Computed values

In experiments on Cu2SiS3 (wurtzite, P63mc), the density is 3.81 g/cm³ (high-temperature modification).
Q: What does DFT-r2SCAN give for Cu2SiS3 [No. 14]?
A: The mass per unit volume is 3.79 g/cm^3, the decomposition energy ΔEd (compound minus competing phases) is 44 meV/atom and the cohesive energy is 4.07 eV per atom.

Q: What does r²SCAN+rVV10 give for a chalcopyrite CuAlS2(110) slab?
A: The E_surf is 0.78 J/m2.

Task: estimate the DFT-r2SCAN result for La2Mn3CuGe4 [No. 115].
Answer: mass per unit volume 6.84 g/cm^3, decomposition energy ΔEd (compound minus competing phases) 15 meV/atom, cohesive energy 4.32 eV per atom and electronic density of states at the Fermi level N(EF) 0.53 per eV per atom

Q: What does DFT-r2SCAN give for a Sc2Ni2Sn(151) slab [No. 65] (non-spin-polarized)?
A: The E_vac − EF is 3.92 eV.

Q: What does r²SCAN+U give for Ba4Mo3O10 [No. 139]?
A: The cell volume per atom is 14.6 Å³ per atom.

Q: What does PBEsol+DMFT at 600 K with a fixed double counting, paramagnetic give for Zr2TiC3 [No. 164]?
A: The DMFT spectral gap in the paramagnetic state is 0.0 eV, the DFT+DMFT mass enhancement factor is 1.02, the electronic specific heat coefficient γ per formula unit from dynamical mean-field theory is 2.2 mJ/(mol K²), the DMFT instantaneous local magnetic moment is 1.473 μ_B and the local magnetic moment at long times in dynamical mean-field theory is 0.03 μ_B.

Q: What does DFT-HSE06 give for CaPbTi2O6 [No. 38]?
A: The B (HSE06) is 88 GPa, the G_HSE06 is 52 GPa and the Young's modulus calculated with HSE06 is 131 GPa.

Q: What does r²SCAN+U give for La3MoO6 [R-3]?
A: The shear modulus G is 39 GPa and the tensile modulus is 105 GPa.

Task: estimate the rev-vdW-DF2 result for CaIn2F4 [No. 139].
Answer: theoretical isolated monolayer bandgap 2.36 eV

Task: estimate the DFT-r2SCAN result for the (01-12) surface of Mn4Co3 [R-3].
Answer: E_vac − EF 4.05 eV

Task: estimate the DFT-r2SCAN result for a V-phase Ti4Ni4Si7(211) slab (non-spin-polarized).
Answer: E_surf 2.02 J/m2

Task: estimate the DFT-HSE06 result for NaSCN [Pnma].
Answer: theoretical smallest direct gap 5.44 eV

When CaSi2O5 (C2/c) is measured, the volume is 10.00 Å³/atom (diffraction).
Task: estimate the DFT-r2SCAN result for CaSi2O5 [No. 2].
Answer: cell volume per atom 10.3 Å³ per atom

Task: estimate the PBEsol+DMFT at 600 K with a fixed double counting, paramagnetic result for ZrTi2S [No. 63].
Answer: DMFT spectral gap in the paramagnetic state 0.0 eV, DFT+DMFT mass enhancement factor 1.19, electronic specific heat coefficient γ per formula unit from dynamical mean-field theory 7.2 mJ/(mol K²), largest instantaneous local magnetic moment along one axis from DMFT 1.65 μ_B and largest long-lived local moment along one axis in paramagnetic DMFT 0.16 μ_B

Q: What does DFT-r2SCAN give for ordered Zr0.5Ti0.5Cr2 [No. 164]?
A: The cell volume per atom is 14.4 Å³ per atom.

Q: What does DFT-r2SCAN give for YPtCu [Pnma]?
A: The formation enthalpy is -0.88 eV per atom.